Calculated properties

| Formula | Space group | Functional | Result | experiment |
|---|---|---|---|---|
| C15 ScAl2 | Fd-3m | MS2 | lattice constant a 7.552 Å | a = 7.579 Å (MgCu2 type) |
| Ga1 Pd2 Zr1 | #225 | r2SCAN+rVV10 | lattice constant a 6.388 Å | a = 6.375 Å (polycrystal, powder XRD) |
| CsCl-type ScRh | - | r2SCAN+D4 | lattice constant a 3.199 Å | a = 3.206 Å (experimental lattice constant quoted from earlier work) |
| Mo3 Ni2 O8 | #186 | vdW-DF2 | lattice constant a 5.894 Å; unit-cell edge length c 10.152 Å | a = 5.747, c = 9.863 Å (15 K, neutron powder diffraction) |
| β-Ag8SnSe6 | - | OFR2 | lattice constant a 7.999 Å; unit-cell edge length b 7.733 Å; unit-cell edge length c 10.894 Å | a = 7.917, b = 7.822, c = 11.045 Å (on the paper's own axes) |
| η-TiNi3 | #194 | r2SCAN | lattice constant a 5.066 Å; unit-cell edge length c 8.251 Å | a = 5.101, c = 8.307 Å (D0_24) |
| Lu1 Ni1 Si3 | #65 | OFR2 | lattice constant a 3.876 Å; unit-cell edge length b 20.691 Å; unit-cell edge length c 3.868 Å | - |
| hexagonal Laves phase LaOs2 | - | SCAN | lattice constant a 5.301 Å; unit-cell edge length c 9.246 Å | a = 5.419, c = 9.083 Å (MgZn2 type (C14)) |